First-principles data

According to DFT (r2SCAN), a (110)-oriented MgSc5Ni4 surface (P4/mmm) (6.7 Å thick film) (remark: doubtful) has a DOS near EF (about ±0.2 eV) of 0.679 states/eV per atom. At the BEEF-vdW level, a neutral Co interstitial in SrCo4O8 (R-3m) (26-atom cell, from the pure elements) (remark: doubtful: it includes the strain energy of another functional's geometry) shows a defect formation energy of 0.36 eV. At the optPBE-vdW level, substitutional In on the Sn site in SnH2F2 (P2_1) (on 1 of 6 sublattice sites) (remark: doubtful: it includes the strain energy of another functional's geometry) shows a substitution energy E_sub of 1.24 eV. Experimentally, Mg2Si (Fm-3m) has a formation enthalpy of -67 kJ/mol. According to PET-OMAD-S (machine-learned potential), Mg2Si (Pnma) has a ΔEf of -0.12 eV/atom. At the DFT (PBEsol) level, neutral O in an interstitial position in Cu2In3Ga (P-4m2) (24-site supercell, all Δμ = 0 relative to the elemental phases) (remark: doubtful) shows a defect formation energy of -1.20 eV. At the DFT (PBEsol) level, a (0001)-oriented Fe2Ga3 surface (P-3m1) (4.9 Å thick film) shows a DOS near EF (about ±0.2 eV) of 0.616 states/eV per atom, an electron spin polarization in an energy window around EF of -53.55 % and a largest atomic spin magnetic moment of 1.871 μB. According to rVV10, P substituting for Se (site 3 of 4) in Ga8Te3Se4S (P1) (1 in 8) (remark: doubtful) has a substitution energy E_sub of 1.08 eV. According to DFT (LDA), the (11-20) surface of Ru2RhCoAl4 (R3m) (4.2 Å film) has a DOS near EF (about ±0.2 eV) of 1.015 states/eV per atom, an electron spin polarization in an energy window around EF of -34.05 % and a largest atomic spin magnetic moment of 1.205 μB.